DFT results

compound  symmetry  experimental value  theory  remark  net spin moment [μB per atom]
MoCa3N4  I-42m  -  PBE  -  0.00
Lu3BC3  Cmcm  -  r2SCAN  -  0.00
Rh6NaSi3B  P-6m2  -  r2SCAN  -  0.00
NbHfLaO6  C2  -  PBE  -  0.00
thallium(III) oxychloride  Pmmn  -  HSE06+D3  -  0.00
ZnAgKS2  Cmme  -  r2SCAN+rVV10  -  0.00
TiCr3O6  P1  -  r2SCAN+U  -  0.20
GeSiH2Cl6  Pmc2_1  -  r2SCAN+rVV10  -  0.00
CdRb2I4  Fd-3m  -  r2SCAN+rVV10  -  0.00
TcReMnMgO6  P1  -  r2SCAN+U  -  0.50
GaNi3Ca2  C2/m  -  r2SCAN  -  0.00
CuReN2  P63/mmc  -  r2SCAN  -  0.00
TbRh2Ge2  I4/mmm  saturation moment per atom = 1.76 μB (in a saturating field, 1.5 K, extraction magnetometry)  r2SCAN  4f moments left out  0.00
TiFe2NiO6  Pc  -  r2SCAN+U  -  0.00
Pb2GeC12F6  P1  -  r2SCAN  -  0.00
Li7Si2O6(AsO4)  C2  -  r2SCAN  -  0.00
lithium zinc arsenide  P6_3mc  -  r2SCAN+rVV10  -  0.00
MnSiB  Cmcm  -  r2SCAN  -  0.00
IrTe6Br3  R-3c  -  r2SCAN+D4  -  0.00
HgSrO2  P6_3/mmc  -  r2SCAN+rVV10  -  0.00
Sr2CoO4  I4/mmm  -  r2SCAN  the magnetic order is undecided  0.29
Co2O3  R-3c  -  r2SCAN+rVV10  -  0.00
zinc-blende magnesium monosulfide  -  -  r2SCAN  -  0.00
Mg2TeS  I-42d  -  r2SCAN+rVV10  -  0.00
Rh6KGe4  P-6m2  -  r2SCAN  -  0.00
RbF3  R-3m  -  r2SCAN+rVV10  -  0.00
TiMnCl5  P2/c  -  r2SCAN+U  the magnetic order is undecided  0.86
VTi2NaO6  Amm2  -  r2SCAN  the magnetic order is undecided  0.20
MgCuF4  P2_1/c  -  r2SCAN  the magnetic order is undecided  0.17
NaMo2O4  P-1  -  r2SCAN+U  -  0.14
double perovskite IrPr2NaO6  -  -  r2SCAN  4f moments left out  0.00
Sr2NF  R-3m  -  HSEsol  -  0.00